DFT results

Compound, Space group, Case, Functional, Remark, Result, experimental value
Ga3P2Sb, "I-4m2, tetragonal", "-4.5% (110) biaxial strain, out-of-plane dimension fixed", PET-MAD-S 1.6+D3(BJ) (machine-learned potential), -, energy difference ΔE with respect to the unstrained lattice 50.97 meV/atom; mean biaxial stress (tension positive) -8.994 GPa, -
GaAl2N3, "Cm, monoclinic", (001)-plane biaxial strain: +1.2%, r2SCAN meta-GGA, -, calculated lowest direct bandgap 3.576 eV, "GaAl2N3 (alloy, P63mc): band gap 4.87 eV (film, optical transmittance and reflectance)"
HfTiO4, P-4m2, -, AM05, -, mean atomic volume 10 Å3/atom, -
ScTlSe2, "R-3m, rhombohedral", "-3.6% strain along [0001], no Poisson relaxation", r2SCAN meta-GGA, without LO-TO splitting, highest phonon wavenumber at q = 0 (without LO–TO splitting) 270 1/cm, -
Mn3Co3Ni4, "P4mm, tetragonal", -, WC, -, DOS near EF (about ±0.2 eV) 1.380 states/eV per atom; spin polarisation of the electronic states near the Fermi level 8.60 %; largest on-site spin moment 1.815 Bohr magnetons, -
Mn2TeSe, "P3m1, trigonal", -, DFT (PBE), -, net magnetic moment μ 2.5 μB per atom, -
WReS2Se2, "P-6m2, hexagonal", "+2.25% (0001) biaxial strain, out-of-plane dimension fixed", r2SCAN+D3(BJ), -, DOS near EF (about ±0.2 eV) 0.624 states/eV per atom; energy difference ΔE with respect to the unstrained lattice 10.19 meV/atom; mean biaxial stress (tension positive) 3.179 GPa, -
PbSi5, "P3m1, trigonal", -, DFT (PBE), -, DOS near EF (about ±0.2 eV) 0.150 states/eV per atom; Hill-averaged shear modulus GH 37.65 GPa; E_Hill 94.92 GPa; single-crystal elastic constant C11 117.0 GPa; single-crystal elastic constant C12 43.44 GPa; single-crystal elastic constant C13 34.40 GPa, -
Sc3InGa2N6, "P3m1, trigonal", -, r2SCAN meta-GGA, -, lowest Γ-point phonon frequency excluding acoustic modes (imaginary reported as negative) 75.49 1/cm; average electronic part of the relative permittivity 8.418; long-wavelength index of refraction (isotropic average) 2.901, -
Na2ZnHfO4, C2/m, +3.6% shear strain between [010] and [100], PBE0, -, calculated lowest direct bandgap 5.801 eV, -
YMn2Ge2C, "P4/mmm, tetragonal", -, DFT (PBE), -, net magnetic moment μ 0.2 μB per atom, -
NbWZrS6, -, "sheet, on the lattice of NbWReS6", WC, -, DOS near EF (about ±0.2 eV) 0.417 states/eV per atom, -
Mn7HgO12, "R-3, rhombohedral", -, PBE+U, -, net magnetic moment μ 1.4 μB per atom, -
CoCuAl2, "P4/mmm, tetragonal", at 2 gigapascals, DFT (PBE), -, mean atomic volume 12 Å3/atom, -
Fe3Pt4Ni5, "Pmmm, orthorhombic", under uniaxial strain of -1.2% in the [001] direction, DFT-LDA, -, net magnetic moment μ 1.1 μB per atom, -
Ag2SiO3, "Pmmn, orthorhombic", -, DFT (PBEsol), doubtful, DOS near EF (about ±0.4 eV) 0.075 states/eV per atom, -
InGaBi2, "R3m, rhombohedral", (0001)-plane biaxial strain: +1.6%, DFT-LDA, -, DOS near EF (about ±0.2 eV) 0.131 states/eV per atom; energy difference ΔE with respect to the unstrained lattice 3.914 meV/atom; mean biaxial stress (tension positive) 1.191 GPa, -
CdZn3S2Te2, "P-4m2, tetragonal", (001)-plane biaxial strain: -0.8%, HSE06@PBE, -, calculated band-gap energy 1.5 eV, -
Li2PdH4, "I4/mmm, tetragonal", -, DFT (PBE), -, Hill-averaged shear modulus GH 12.51 GPa; E_Hill 32.93 GPa; single-crystal elastic constant C11 82.77 GPa; single-crystal elastic constant C12 6.16 GPa; single-crystal elastic constant C13 6.51 GPa, -
SnSiO4, Pmn21, "+1% biaxial strain in the (001) plane, other dimensions held", DFT (PBE), -, ⟨dNN⟩ 1.882 Å; smallest first-neighbour distance of oxygen 1.789 Å; longest O bond length in the first coordination shell 2.138 Å, -
Mn5Ga3Al2, "C2/m, monoclinic", treated as non-magnetic, DFT (PBE), -, lattice parameter a 7.152 Å; b lattice parameter 4.122 Å; c 8.751 Å; volumetric mass density 7.190 g/cm3; ⟨dNN⟩ 2.494 Å, -
Sb, P63/mmc, -, DFT-LDA, doubtful: it includes the strain energy of another functional's geometry, E − E(Pm-3m) 105.7 meV/atom, -
BaCaZr2O6, "P4/mmm, tetragonal", -, rigid-ion Morse (force field), -, K0 182 GPa, -
InSc3Al2N6, "Cm, monoclinic", -, DFT (PBEsol), -, "⟨dNN⟩ (Sc site, 4-fold coordination) 2.133 Å", -